Simulation summary

TPSSh gives ScCsSe₂ (Immm, orthorhombic) (under 8 GPa) an onset of strong absorption (10 per μm) of 2.787 eV, a reflectance at 589 nm of 19.86 %, a refractive index at 589 nm of 2.608, an extinction coefficient at 589 nm of 0.009, a refractive index at 193 nm of 1.918 and an extinction coefficient at 193 nm of 1.235. PBEsol gives LiNbO3-type TaLiO₃ ([0001], [112̄0] shear strain component = +3.38%) an energy relative to the unstrained cell of 3.628 meV/atom and a shear stress of 3.253 GPa. PBEsol predicts that Ca4Ni4Al (C2/m) has a lowest optical phonon at the zone centre (negative if imaginary) of 100.1 cm⁻¹. PBEsol predicts that Sr2CoO2ClI (I4mm) has a net magnetic moment of 0.32 μB/atom. r2SCAN gives Cd₂Ge₃O₈ (C2/m, monoclinic) (uniaxial strain ε = -1.2% along [100]) a mean electron effective mass of 0.26 m_e. SCAN+rVV10 predicts that K2CdGe (Cmcm) (at 3 GPa) has a volume of 28.8 Å³/atom. r2SCAN predicts that Pd₅Co₃ (P4/mmm, tetragonal) has a bulk modulus of 179 GPa. r2SCAN predicts that Ga2Al2As3Sb (P3m1) has a transverse speed of sound in a polycrystal of 3.000 km/s and an elastic Debye temperature of 342.3 K. Experimentally, unstrained C (R-3m) has a volume of 8.74 Å³/atom (diffraction). rev-vdW-DF2 gives rhombohedral graphite (C) (R-3m) (+1.2% uniaxial strain along [1-100]) a volume of 8.8 Å³/atom. MACE-MPA-0 (machine-learned potential) predicts that ScZnCuSe₃ (Cm, monoclinic) has a lowest optical phonon at the zone centre (negative if imaginary) of 31.48 cm⁻¹. r2SCAN predicts that Al₂Co (I4/mmm, tetragonal) has a density of states within about 0.2 eV of the Fermi level of 0.511 states/eV per atom, a mean Fermi velocity of 3.051 10⁵ m/s, a shear modulus (Hill average) of 71.64 GPa, a Young's modulus (Hill average) of 186.7 GPa and a Poisson's ratio (Hill average) of 0.303. BLYP gives BaHg2 (Imma) (remark: doubtful: it relaxed to a cell whose proportions differ from the given one's by over 8%) a volume of 33.0 Å³/atom. MACE-MPA-0 (machine-learned potential) predicts that Al₃Y₂LaO₉ (Cm, monoclinic) has a lowest optical phonon at the zone centre (negative if imaginary) of -146.3 cm⁻¹. mBEEF predicts that AlCuAgMn (F4̄3m, cubic) (-2% (001) biaxial strain) has a net magnetic moment of 0.99 μB/atom. MACE-MPA-0 (machine-learned potential) gives ZrSi₄C₅ (R3m, rhombohedral) a formation energy of -0.09 eV/atom. PET-OMAD-S+D3(BJ) (machine-learned potential) gives tetragonal CHN (under 1.5 GPa) a lowest optical phonon at the zone centre (negative if imaginary) of 249.5 cm⁻¹.